First-principles data

GGA-PBEsol predicts that LaY3O4F4 [I4mm] has a transverse speed of sound in a polycrystal of 2.890 km/s and an elastic Debye temperature of 403.1 K.
GGA-PBEsol predicts that ordered MgS0.5Te0.5 [P3m1] ((0001) in-plane biaxial strain of +0.75%) (remark: without LO-TO splitting) has a highest zone-center phonon of 341 cm⁻¹.
GGA-PBEsol predicts that Na3YP2O8 [C2/m] has a volume of 12.5 Å³ per atom.
DFT-LDA predicts that ordered ScW0.5Mo0.5 [P4mm] has a theoretical band gap of 0.00 eV.
r2SCAN meta-GGA gives Cu2HfAs2 [P-3m1] a formation energy of -0.50 eV per atom.
HSE06 hybrid DFT gives LaAg2Al2 [I4/mmm] (at 1.5 GPa) a density of states within about 0.2 eV of the Fermi level of 0.441 states/eV per atom.
evGW0@r2SCAN predicts that Y2C3N6 [C2/m] has a theoretical smallest direct gap of 4.539 eV.
HSE06 hybrid DFT gives AgCNS [C2/c] (at 16 GPa) a theoretical smallest direct gap of 2.953 eV.
HSE06 hybrid DFT predicts that PtAu5 [C2/m] (at p = 12 GPa) has a volume of 16.1 Å³ per atom.
r2SCAN meta-GGA gives Na2SiN2 [C2/m] a mean distance from the Si site to its 2 nearest neighbours of 1.600 Å.
In the lab, unstrained ScCuO2 (R-3m) shows a volume of 12.75 Å³/atom (diffraction). r2SCAN meta-GGA gives delafossite ScCuO2 [R-3m] (+1% biaxial strain in the (11-20) plane) a volume of 12.9 Å³ per atom.
GGA-PBEsol predicts that TiWMo2Si8 [P4/mmm] (remark: without LO-TO splitting) has a highest zone-center phonon of 433 cm⁻¹.